Calculated properties

Li₂SbVO₆ (R3̄, no. 148), constrained to the Li₂SbNbO₆ lattice by PET-MAD-S 1.6 (machine-learned potential) -> lowest optical phonon frequency at Γ (imaginary shown as negative) -38.77 cm^-1
GeGaSbS₄ (I4̄m2, no. 119) by PET-OMAD-S (machine-learned potential) -> lowest optical phonon frequency at Γ (imaginary shown as negative) -91.49 cm^-1
Ni2Ge (Pnma), -1.5% biaxial strain in the (010) plane by PBE -> cell parameter a 5.081 Å, b lattice parameter 3.900 Å, c 7.165 Å, calculated density 8.890 g/cm³, mean distance to the closest neighbouring atom 2.388 Å, distance from nickel to the closest atom in its first coordination shell 2.365 Å
α-MoO₃ (Pnma, no. 62) by r2SCAN -> calculated lowest direct bandgap 3.013 eV; vs experiment: MoO3 (orthorhombic alpha-MoO3, Pnma): smallest direct gap 3.2 eV (nanostructure, diffuse reflectance spectroscopy)
Cd₄Zn₃S₇ (Imm2, no. 44) by PBE -> formation energy -0.69 eV per atom
ordered MgIn₀.₅Ga₁.₅O₄ (R3̄m, no. 166) by MACE-MPA-0 (machine-learned potential) -> average volume per atom 11.4 A^3/atom
Na2HgI4 (I-4), -1% biaxial strain in the (001) plane by PBEsol -> calculated bandgap 2.22 eV
ordered YSc₀.₅Ga₀.₅N₂ (R3̄m, no. 166) by LDA -> conduction-band effective mass 0.30 mₑ